Simulation summary

## tetragonal nickel orthotitanate (Ni2TiO4) (P4322), neutral missing O atom, O-rich
r2SCAN results
E_f: 4.5 eV

## rhombohedral Co2Ni6Cu3 (R-3m)
r2SCAN results
average energy of a set of vacancies: 1.48 eV

## NaCa23Sn4O32 (Cmmm), (001) surface
r2SCAN results
surface energy σ: 0.8 J/m²

## (001)-oriented monoclinic NaHf3Te6 surface (C2/m)
r2SCAN+rVV10 results
surface energy σ: 0.2 J/m²

## tetragonal Zr5Si4 (P41212), B in an interstitial position
r2SCAN results
binding energy of an extra boron atom to the host lattice: -0.78 eV
ΔV on adding one B atom: 9.8 Å^3
ΔM_tot of the cell on adding one B atom: 0.00 μ_B

## half-Heusler lithium zinc nitride
G₀W₀@r2SCAN (with r2SCAN's spin-orbit coupling added) results
minimum vertical band gap from one-shot GW with spin-orbit coupling: 1.99 eV
computed minimum direct gap minus fundamental gap from G0W0 with spin-orbit coupling: 0.00 eV

## tetragonal Al2CTe (I-42d)
r2SCAN+rVV10 results
density: 4.33 g/cm3
formation energy ΔEcp relative to the most competing phases: 89 meV/atom
E_coh: 4.69 eV/atom

## triclinic Ba7Sr8Ca(O2)16 (P1)
r2SCAN0 results
net magnetization: 0.0 μB/atom

## monoclinic YAg3P2S8 (C2/c), Pd substituting for Ag
the study of a defect (r2SCAN+rVV10, against HSE06's band edges) results
defect formation enthalpy at mid-gap EF under the growth conditions most favourable to the defect: 0.88 eV

## (110)-oriented cubic Ti2MoIr surface (Fm-3m)
r2SCAN+rVV10 results
workfunction: 4.5 eV

## tetragonal Ca7Sb3O2 (I4/mmm)
r2SCAN+rVV10 results
shear modulus G: 34 GPa
Young's modulus (Y): 84 GPa

## tetragonal CsCeCuTe4 (P4/nmm)
r2SCAN+rVV10 results
enthalpy of formation: -1.0 eV/atom

## Ti6Co7Ga16 (I4/mmm), (110) surface
r2SCAN results
workfunction: 4.5 eV

## rhombohedral ScZrSe2 (R-3m), no spin
r2SCAN results
enthalpy of formation: -1.5 eV/atom

## (112)-oriented tetragonal Sr5Au2O8 surface (I4/mmm)
r2SCAN+rVV10 results
surface energy σ: 1.1 J/m²

## RbNbSBr4 (C2)
HSE06 results
computed lowest direct bandgap: 2.83 eV

## rhombohedral CuNbN2 (R-3m)
HSE06 results
computed VBM–CBM gap: 1.2 eV
experiment: optical gap 1.3 eV (optical absorption onset)

## Rb3(O2)2F (Immm)
r2SCAN results
remark: the magnetic order is undecided
highest magnetic moment on any atom: 0.34 μ_B
magnetisation μ0M: 0.14 T
energy of the lowest non-ferromagnetic order relative to the ferromagnetic state: 0.0 meV per magnetic atom

## NaLi2Sb (Fm-3m)
G₀W₀@r2SCAN (with r2SCAN's spin-orbit coupling added) results
minimum vertical band gap from one-shot GW with spin-orbit coupling: 2.79 eV
computed minimum direct gap minus fundamental gap from G0W0 with spin-orbit coupling: 1.18 eV

## TlHfF5 (P21/c)
G0W0 with the Bethe-Salpeter equation (from r2SCAN) results
computed G0W0+BSE optical gap: 6.84 eV
G0W0-BSE energy of the first direct exciton: 6.92 eV
computed exciton binding energy Eb accounted for in the optical band gap: 0.92 eV

## orthorhombic distrontium iridium tetroxide (Sr2IrO4) (Pbam)
r2SCAN results
highest magnetic moment on any atom: 0.45 μ_B
magnetisation μ0M: 0.00 T
Fermi-level spin polarization magnitude: 0.00 %
energy of the lowest non-ferromagnetic order relative to the ferromagnetic state: -2 meV per magnetic atom
experiment: Sr2IrO4 (I41/acd): ordered moment 0.208 μB (for Ir, at 4 K, by neutron diffraction, on a single crystal), saturation moment per atom 0.02 μB (weak ferromagnetic net moment from canted spins)

## orthorhombic YAlC (Cmcm)
r2SCAN+D4 results
shear modulus G: 77 GPa
Young's modulus (Y): 187 GPa

## Ru2Si3 (Pbcn), interstitial Fe
the study of a defect (r2SCAN, against HSE06's band edges) results
defect formation enthalpy at mid-gap EF under the growth conditions most favourable to the defect: 1.56 eV
interstitial E_f at EF = Eg/2 (elemental chemical potential): 1.43 eV

## rhombohedral ZrP2Se6 (R3)
r2SCAN+rVV10 results
computed VBM–CBM gap: 1.8 eV